Within rSCAN, Au1 Mg1 Pd6 [P4/mmm, no. 123] is found to have a density of states N(E) averaged over approximately E$_F$ ± 0.2 eV of 0.949 states/eV per atom.
Within PBEsol, Ba8As4OH2 [I4/mmm] (+1% uniaxial strain along [001]) is found to have a cell parameter a of 5.001 Å, a c of 35.86 Å, a ρ$_{calc}$ of 5.244 g/cc, an average nearest-neighbour interatomic distance of 2.815 Å, a shortest center-to-vertex distance in the Ba coordination polyhedron of 2.501 Å and a distance from barium to the furthest atom in its first coordination sphere of 3.984 Å.
Within LDA, Mn1 Ni3 Pt4 [P4mm, no. 99] (remark: doubtful: it includes the strain energy of another functional's geometry) is found to have a formation energy from the elements of -0.08 eV per atom.
Cu1 Mn1 O2 [C2/m, no. 12] (shear strain of +1.8% between the [001] and [010] directions) was studied in PBEsol (remark: not the ground state), where its net magnetization equals 1.00 Bohr magnetons per atom.
SrAuAs [P63/mmc] (+3% biaxial strain in the (10-10) plane, other dimensions held) was studied in PET-OMat-S (machine-learned potential), where its lowest zone-centre optic mode frequency (negative when imaginary) equals 39.95 cm-1.
Ag2 Cu1 Sn1 [Pmn2$_1$, no. 31] (+1.6% biaxial strain parallel to (100)) was studied in PBEsol, where its distance from copper to the furthest atom in its first coordination sphere equals 2.991 Å and its out-of-plane strain ε$_⊥$ for the (100) orientation equals -1.837 %.
Within PET-MAD-S 1.6 (machine-learned potential), In1 N3 Y2 [P-3m1, no. 164] is found to have a shear modulus (VRH average) of 88.75 GPa, a VRH-averaged elastic modulus E of 227.0 GPa, an elastic tensor component C$_{11}$ of 317.7 GPa, an elastic tensor component C$_{12}$ of 105.1 GPa, an elastic tensor component C$_{13}$ of 93.44 GPa and an elastic tensor component C$_{33}$ of 320.6 GPa.
Within MACE-MPA-0 (machine-learned potential), ordered SrHf$_{0.5}$Zr$_{0.5}$O$_3$ [Pmna, no. 53] is found to have a maximum zone-centre phonon frequency ω$_{max}$ of the modelled cell of 763.2 cm-1 and an E − E(C2/m ordering) of 0.763 meV atom⁻¹.
Within PBEsol, Fe2CoNi [P2/m] (remark: doubtful: it includes the strain energy of another functional's geometry) is found to have a formation energy from the elements of 0.04 eV per atom.
ordered Mg$_{0.375}$Cd$_{0.25}$Zn$_{0.375}$O [P3m1, no. 156] (ε = +3% along [1-100], all other strain components zero) was studied in MACE-MPA-0 (machine-learned potential), where its energy difference ΔE with respect to the unstrained lattice equals 5.399 meV atom⁻¹ and its uniaxial tensile stress (negative in compression) equals 4.272 GPa.
Within PBEsol, ordered CsAlBr$_{1.5}$Cl$_{1.5}$ [Fmm2, no. 42] is found to have a ρ$_{calc}$ of 3.657 g/cc, an average nearest-neighbour interatomic distance of 2.716 Å, a cell parameter a of 10.35 Å, a b-axis lattice constant of 10.89 Å, a c of 10.73 Å and a mean bond length between the Al site and its 6 nearest neighbours of 2.665 Å.
Within r2SCAN, N5 Nb2 Ti2 V1 [R3m, no. 160] is found to have a density of states N(E) averaged over approximately E$_F$ ± 0.2 eV of 0.480 states/eV per atom.
Within PBEsol, Co2 Cu1 Ni1 [R-3m, no. 166] is found to have a net magnetization of 0.98 Bohr magnetons per atom.
Within LDA, HfZr [P-6m2] is found to have a mean atomic volume of 21.3 Å³ per atom.
As1 Br2 Ge2 Rb1 [P-6m2, no. 187] was studied in r2SCAN (remark: doubtful: the gap is so narrow that the bands may be crossed or inverted), where its calculated bandgap energy equals 0.06 eV.
zinc tetraphosphide (ZnP$_4$) [P4$_1$2$_1$2, no. 92] (ε = +2.4% along [100], all other strain components zero) was studied in PBE0@PBE, where its calculated direct band gap equals 2.049 eV.
A two-dimensional (2D) nanosheet of Cl1 In2 Sb1 was studied in RPBE (remark: doubtful), where its ionization potential (IP) equals 4.72 eV.
zincblende gallium antimonide [F-43m, no. 216] was studied in HSE06, where its calculated bandgap energy equals 0.67 eV. Experiment gives it a band gap of 0.7 eV (cubic, 300 K).
Mo2S3Se [C2/m] (+1.6% biaxial strain in the (100) plane) was studied in GFN1-xTB (tight binding), where its harmonic average of the effective mass of holes over crystal directions equals 1.216 m₀.
Within r2SCAN, As1 Bi1 Ca1 Mg2 [P3m1, no. 156] is found to have a calculated bandgap energy of 1.11 eV.
Ca1 Hg5 [P6/mmm, no. 191] was studied in PBEsol, where its bulk modulus B$_0$ equals 44 GPa.
Within LDA, PbCuO2 [P4/nmm] (+0.8% biaxial strain in the (001) plane) is found to have a density of states N(E) averaged over approximately E$_F$ ± 0.2 eV of 0.282 states/eV per atom, an energy difference ΔE with respect to the unstrained lattice of 1.662 meV atom⁻¹ and a mean biaxial stress (tension positive) of 2.130 GPa.
ferrous oxide (FeO) [P4$_2$/mmc, no. 131] (cell parameters taken from CuO) was studied in r2SCAN, where its density of states N(E) averaged over approximately E$_F$ ± 0.2 eV equals 0.340 states/eV per atom, its mean magnitude of the group velocity on the Fermi surface equals 2.472 10⁵ m/s, its spin polarization near the Fermi level equals -89.66 % and its largest on-site spin moment equals 3.680 Bohr magnetons. When FeO (Fm-3m) is measured, the ordered moment is 4.03 μB (for Fe, for the composition Fe₀.₉₉O, at 8 K, by neutron diffraction, on a powder).
Co4NiAl5 [P4/m] (-1.2% biaxial strain in the (001) plane) was studied in PBE, where its density of states N(E) averaged over approximately E$_F$ ± 0.2 eV equals 0.533 states/eV per atom, its spin polarization near the Fermi level equals 33.10 %, its largest on-site spin moment equals 0.289 Bohr magnetons, its energy difference ΔE with respect to the unstrained lattice equals 1.679 meV atom⁻¹ and its mean biaxial stress (tension positive) equals -2.000 GPa.
ordered Sn$_{0.75}$Si$_{0.25}$ [P-4m2, no. 115] (ε_[110] = -0.8%, uniaxial) was studied in MS2, where its mean atomic volume equals 30.7 Å³ per atom.
Co2 Fe2 Ni1 [I4mm, no. 107] was studied in PBE, where its net magnetization equals 1.86 Bohr magnetons per atom.
Within r2SCAN, O5 Ta1 V1 [P2$_1$/m, no. 11] (at a pressure of 5 GPa) is found to have a cell parameter a of 3.863 Å, a b-axis lattice constant of 3.693 Å, a c of 12.32 Å, a ρ$_{calc}$ of 5.895 g/cc, an average nearest-neighbour interatomic distance of 1.799 Å and a shortest center-to-vertex distance in the V coordination polyhedron of 1.600 Å.
Within PBE+U, F2 Mn1 O3 Re1 [Cmcm, no. 63] is found to have a net magnetization of 0.00 Bohr magnetons per atom.
Within RPBE, Hf1 N6 Ti2 W3 [P3m1, no. 156] is found to have a mean atomic volume of 10.5 Å³ per atom.
Within MACE-MPA-0 (machine-learned potential), rutile stannic oxide [P4$_2$/mnm, no. 136] (+1% biaxial strain parallel to (001)) (remark: without LO-TO splitting) is found to have a highest phonon wavenumber at q = 0 (without LO–TO splitting) of 690 cm-1. Experimentally, unstrained SnO2 (rutile, P42/mnm) has a highest zone-centre phonon of 782 cm⁻¹ (single crystal, B2g, Raman active).
ordered HfSnSe$_{0.5}$S$_{3.5}$ [P1, no. 1] was studied in GLLB-SC, where its harmonic average of the effective mass of holes over crystal directions equals 0.552 m₀.
Within r2SCAN, alpha-tin [Fd-3m, no. 227] (at a pressure of 1 GPa) is found to have a density of states N(E) averaged over approximately E$_F$ ± 0.2 eV of 0.025 states/eV per atom.